When an atomically thin sheet of Nb1 S2 Se2 W1 (Cm, monoclinic) (1 layer) is calculated with r2SCAN (remark: doubtful), the work function Φ is 5.9 eV.
We ran LDA on a slab cut parallel to the (100) plane of Co1 Fe1 Ni1 (about 12 Å thick ({0001} on the underlying hexagonal axes), with Pt for the outermost Co) and found that its work function Φ is 5.5 eV.
When the (11-20) Ga2 Y1 surface (P6/mmm, hexagonal) (12.7 Å film) is calculated with r2SCAN, the work function Φ is 4.4 eV.
We ran PBE on the (11-20) surface of NiAs-type NiTe (P63/mmc) (6.0 Å film) and found that its work function Φ is 4.5 eV.
We ran PBEsol on the (100) B2 Co1 Ni1 surface (P21/m, monoclinic) (11.1 Å film) and found that its work function Φ is 5.2 eV.
When the (11-20) H1 I1 Ni1 surface (P63/mmc, hexagonal) (11.1 Å film) is calculated with vdW-DF, the work function Φ is 5.2 eV.
We ran HSE06 on an atomically thin sheet of S2 Ta1 (remark: doubtful: this k-mesh is coarse for a metal) and found that its work function Φ is 4.9 eV.
When the (100) Ge1 Pt2 Si1 surface (Pmma, orthorhombic) (4.9 Å film) is calculated with LDA, the work function Φ is 5.1 eV.
We ran PW91 on a slab cut parallel to the (100) plane of Ag1 In1 (about 7 Å thick (on the ordered crystal's own axes), with Sn for the outermost In) and found that its work function Φ is 4.2 eV.
We ran PBEsol on the (001) B12 Th1 surface (Fm-3m, cubic) (7.6 Å film) and found that its work function Φ is 5.0 eV.
When the (11-20) P1 Ti1 surface (P63/mmc, hexagonal) (3.5 Å film) is calculated with LDA, the work function Φ is 5.3 eV.
We ran PBEsol on the (010) Mo1 W1 surface (Cmmm, orthorhombic) (4.4 Å film) and found that its work function Φ is 4.5 eV.
When the (010) C2 Ti1 Zr1 surface (Pmmn, orthorhombic) (9.0 Å film) is calculated with PBE, the work function Φ is 4.1 eV.
When the (11-20) N2 Ti1 Zr1 surface (R-3m, rhombohedral) (7.8 Å film) is calculated with PBEsol, the work function Φ is 2.9 eV.
We ran LDA on the (10-10) delafossite CuInO2 surface (3.8 Å film) and found that its work function Φ is 5.3 eV.
When a neutral Sb vacancy in a sheet of GeBiSbTe4 (28-atom cell) is calculated with SCAN (remark: doubtful), the work function Φ is 5.2 eV.
We ran PBEsol on the (11-20) surface of CdPb (P-6m2) (6.8 Å film) and found that its work function Φ is 3.8 eV.
Measurements on Ca2 N1 (R-3m) find a work function of 2.6 eV (photoemission). When the (11-20) Ca2 N1 surface (R-3m, rhombohedral) (9.0 Å film) is calculated with r2SCAN, the work function Φ is 2.3 eV.
We ran PBE on a (100) film of TaMo (about 10 Å thick) and found that its work function Φ is 3.9 eV.
When a sheet of TiSTe (P3m1) (3 layers) is calculated with PBE (remark: doubtful), the work function Φ is 5.3 eV.
We ran PBE on the (001) C3 Hf2 Ti1 surface (Immm, orthorhombic) (19.1 Å film) and found that its work function Φ is 3.3 eV.
We ran r2SCAN on the (100) Pd1 Pt1 Si2 Ti2 surface (Pmn21, orthorhombic) (5.7 Å film) and found that its work function Φ is 4.5 eV.
When a slab cut parallel to the (110) plane of Si2 W1 (about 11 Å thick, with Ta for the outermost W) is calculated with PBE, the work function Φ is 3.8 eV.
When the (100) Co2 Ir1 surface (Immm, orthorhombic) (5.1 Å film) is calculated with PBEsol (remark: doubtful), the work function Φ is 4.8 eV.
When the (100) Ge2 Pt1 Zr1 surface (Pmn21, orthorhombic) (4.1 Å film) is calculated with r2SCAN (remark: doubtful), the work function Φ is 4.6 eV.
When an atomically thin sheet of Se4 Sn1 Ti1 (P2/m, monoclinic) (1 layer) is calculated with PBE, the work function Φ is 5.7 eV.
When the (100) eta2-AlCu surface (C2/m, monoclinic) (18.9 Å film) is calculated with PBE, the work function Φ is 4.0 eV.
We ran PBE on the (110) CsCl-type MgAu surface (6.9 Å film) and found that its work function Φ is 3.7 eV.
When a sheet of CeLaTeI2 (R3m) (2 layers) is calculated with PBE+D3(BJ), the work function Φ is 3.8 eV.
When substitutional Cl on the Se site (site 2 of 6) in a sheet of Hf1 Se8 Zr3 (1 in 24) is calculated with r2SCAN (remark: doubtful), the work function Φ is 4.9 eV.
When the (010) Al2 Cu1 Rh1 surface (C2/m, monoclinic) (4.3 Å film) is calculated with PBEsol, the work function Φ is 4.3 eV.
In the lab, the (001) surface of Cu (Fm-3m) shows a work function of 4.6 eV (single crystal, (001) face). We ran PBE on the (001) surface of Cu (Fm-3m) (10.7 Å film) and found that its work function Φ is 4.2 eV.